Calculated properties

According to hybrid DFT (HSE06), MnMoVW (F$\bar{4}$3m) has a theoretical band gap of 0.00 eV.

According to HSE06+D3(BJ), WMoAs2Br2 (P3m1) (+1% biaxial strain in the (0001) plane) has a theoretical band gap of 1.06 eV.

At the hybrid DFT (HSE06) level, AuNiSn (P$\bar{6}$2m) shows a theoretical band gap of 0.00 eV.

Experiment gives Mn2Ga2S5 (P-3m1) a band gap of 1.58 eV (powder, diffuse reflectance). According to r2SCAN+rVV10, Mn2Ga2S5 (P-3m1) (no spin) has a theoretical band gap of 0.00 eV.

At the revTPSS level, sulvanite Cu3NbS4 (P-43m) shows a theoretical band gap of 1.69 eV.

According to DFT-PBEsol, Ag$_2$Ca (Imma) (-1% biaxial strain in the (001) plane) has a theoretical band gap of 0.00 eV.

At the hybrid DFT (HSE06) level, ordered Hf$_{0.5}$Ti$_{0.5}$Sn$_2$Al$_3$ (I$\bar{4}$2m) (on the lattice of HfTiGa4Al6) shows a theoretical band gap of 0.00 eV.

According to HSE12s, NbW2Al (P4/mmm) (P4/mmm order with 67% unlike pairs) has a theoretical band gap of 0.00 eV.